First-principles data

Formula	Space group	System	experiment	Theory	Atomic volume [Å³/atom]
V4PdPt	P2/m, no. 10	-	-	PET-OMat-S (machine-learned potential)	14.1
MgLaAg2	R-3m, no. 166	-	-	MS-B86bl	24.1
Ag3HF2	P-3m1, no. 164	-	-	DFT (PBEsol)	12.4
ordered Hg0.5Zn0.5Se0.75Te0.25	Cm, no. 8	-	-	Stillinger-Weber (force field)	26.8
Ag2ZrCl6	R-3, no. 148	+1% biaxial strain in the (0001) plane	-	r²SCAN+rVV10	24.4
Sc3NbO	Pm-3m, no. 221	-	-	MACE-MPA-0 (machine-learned potential)	17.6
Ga4B2As3Sb3	P3m1, no. 156	-	-	MACE-MPA-0 (machine-learned potential)	23.1
LaPd4Zn	Cmmm, no. 65	-	-	PET-OMat-S (machine-learned potential)	18.5
CN	Pnnm, no. 58	+1% uniaxial strain along [010]	-	MACE-MPA-0+D3(BJ) (machine-learned potential)	6.2
TaNbRuCu	P2/m, no. 10	-	-	BEEF-vdW	15.7
GaS (gallium(II) sulfide)	R3m, no. 160	-	GaS (P63/mmc): volume = 21.57 Å³/atom (diffraction)	PBEsol+D3(BJ)	20.2
CsBaCO3F	P-6m2	-	-	DFT (r2SCAN)	19.8
GaAl2BP4	Pm, no. 6	-	-	DFT (PBEsol)	17.9
Ca2RuPt3	R-3m, no. 166	-	-	hybrid DFT (HSE06)	18.3
CrCu3As2	P-4m2, no. 115	-	-	hybrid DFT (HSE06)	15.0
LaTe2	C2/m	-	LaTe2 (P4/nmm): volume = 31.74 Å³/atom (diffraction)	PET-OMAD-S (machine-learned potential)	35.8